delafossite InCuO2 (space group R-3m, rhombohedral), -0.8% biaxial strain in the (10-10) plane by PET-MAD-S 1.6 (machine-learned potential) → volume 14 Å³/atom [experiment: unstrained InCuO2 (R-3m): volume 13.60 Å³/atom (diffraction)]
orthorhombic AgIn intermetallic (space group Cmmm, orthorhombic) by DFT (PBEsol) → volume 20 Å³/atom